Simulation summary

NaCaYF6 [P3] by r2SCAN meta-GGA -> Hill-averaged shear modulus GH 48.84 GPa, Hill-averaged Young's modulus 123.8 GPa, elastic constant C11 147.3 GPa, elastic constant C12 54.47 GPa, elastic constant C13 59.45 GPa
Rb2ScInI4Br2 [P-1] by r2SCAN meta-GGA -> calculated Eg^dir 2.218 eV
ZnNbPt2 [P4/mmm] by r2SCAN meta-GGA -> volume 15.2 Å³ per atom
AlTe [R-3m], -0.75% biaxial strain in the (0001) plane by r²SCAN+rVV10 -> total energy per atom referenced to zero strain 0.987 meV per atom, average in-plane normal stress (+ tensile, − compressive) -0.690 GPa
Sr2LaBiO6 [R-3] by SevenNet-l3i5 (machine-learned potential) (remark: without LO-TO splitting) -> top zone-centre optical mode 597 cm-1
Cu2ZnSnS2Te2 [Fmm2], at 2 GPa by r2SCAN meta-GGA (remark: without LO-TO splitting) -> top zone-centre optical mode 302 cm-1
MoSi2-type Zr2Pd by PET-OMAD-S (machine-learned potential) (remark: without LO-TO splitting) -> top zone-centre optical mode 220 cm-1
Ta2Nb2VN5 [P3m1] by HSE06 hybrid DFT -> calculated band gap 0.00 eV
Ce3GaN [Pm-3m] by DFT (PBEsol) -> elastic constant C44 38.40 GPa, largest single-site spin moment (m_max) 0.445 Bohr magnetons, Voigt-Reuss-Hill Poisson ratio ν_VRH 0.249, vL (polycrystal) 4.361 km/s, isotropic aggregate VS 2.522 km/s, θD from the mean sound velocity 299.2 K
Ag2HgSiTe4 [I-42m] by PET-OMat-S (machine-learned potential) -> Hill-averaged shear modulus GH 13.67 GPa, Hill-averaged Young's modulus 36.63 GPa, elastic constant C11 49.78 GPa, elastic constant C12 32.09 GPa, elastic constant C13 32.24 GPa, elastic constant C33 48.98 GPa
TaRh2Ga [P4/mmm] by DFT (PBEsol) -> θD from the mean sound velocity 391.0 K
FeRh4Ge3 [P4/mmm], on the lattice of FeCo4Ge3 by r2SCAN meta-GGA -> calculated band gap 0.00 eV
Ba2Y2LiAg3 [I4mm], -1.5% uniaxial strain along [001] by HSE06 hybrid DFT -> calculated band gap 0.00 eV
Ca2Zn3Se4Te [Imm2] by HSE06 hybrid DFT -> calculated band gap 1.93 eV
orthorhombic LaScO3, +2.4% uniaxial strain along [010], other dimensions held by r²SCAN+D3(BJ)-ATM -> low-frequency dielectric constant 32.4 [experiment: unstrained LaScO3 (Pnma): static permittivity 30 (298 K)]
CuYSe2 [P3m1] by r2SCAN meta-GGA (remark: doubtful: two programs disagree under PBEsol) -> c 7.002 angstrom
Zn6HfO8 [Fm-3m] by DFT (PBEsol) -> hole effective mass (harmonic mean over directions) 0.852 m₀, Hill-averaged shear modulus GH 56.20 GPa, Hill-averaged Young's modulus 150.1 GPa, elastic constant C11 205.2 GPa, elastic constant C12 125.0 GPa
TiGe3C4 [P3m1] by DFT (PBEsol) -> frequency of the lowest Γ-point optical mode (negative values denote imaginary frequencies) 97.89 cm-1, average high-frequency dielectric constant 10.60, isotropically averaged refractive index n(λ → ∞) 3.255
Rb2Cs2HgP2 [R-3m] by r2SCAN meta-GGA -> hole effective mass (harmonic mean over directions) 2.263 m₀
Ti2PdSb3 [P-4m2] by r²SCAN+SOC -> volume 20.3 Å³ per atom
K2HgSe2 [I4/mmm] by SOGGA11 -> hole effective mass (harmonic mean over directions) 1.361 m₀
LuVO4 [P2/c] by DFT (PBEsol) -> low-frequency dielectric constant 19.8
Zr3CuGa5 [P-62m] by vdW-DF-cx (remark: doubtful: it includes the strain energy of another functional's geometry) -> formation energy from the elements -0.53 eV/atom
PdAuZn [I4mm] by DFT (PBEsol) -> frequency of the lowest Γ-point optical mode (negative values denote imaginary frequencies) 97.56 cm-1
Cs4BeP2 [R-3m] by r²SCAN+D3(BJ)-ATM -> low-frequency dielectric constant 8.8
Mg3ZnSeTe3 [Cm], +1.5% biaxial strain in the (100) plane by PET-OMAD-S (machine-learned potential) (remark: without LO-TO splitting) -> top zone-centre optical mode 279 cm-1
chalcopyrite CuInS2 [I-42d] by r2SCAN meta-GGA -> formation energy from the elements -0.66 eV/atom [experiment: formation enthalpy -222 kJ/mol (give or take 0.034, from 902 to 1,110 K, by Knudsen-cell mass spectrometry)]
Hf3NbAl2C2 [P3m1] by PET-MAD-S 1.6 (machine-learned potential) -> elastic constant C44 122.5 GPa, Voigt-Reuss-Hill Poisson ratio ν_VRH 0.185, vL (polycrystal) 5.595 km/s, isotropic aggregate VS 3.476 km/s, θD from the mean sound velocity 454.1 K
Zn4SSe3 [P3m1], -1% biaxial strain in the (0001) plane by evGW@r²SCAN -> calculated band gap 3.09 eV
CoRu3Ni4 [P4/mmm] by DFT (PBEsol) -> mass density 10.69 g/cm3, average nearest-neighbour interatomic distance 2.512 angstrom, cell parameter a 2.543 angstrom, c 14.33 angstrom, average nearest-neighbor distance at the 12-coordinate Ru site 2.558 angstrom
SrPbC4N4S4 [C2] by BEEF-vdW -> hole effective mass (harmonic mean over directions) 1.752 m₀
MgCdSn2P2As2 [P1], -1.5% uniaxial strain along [100] by DFT-LDA -> calculated band gap 0.33 eV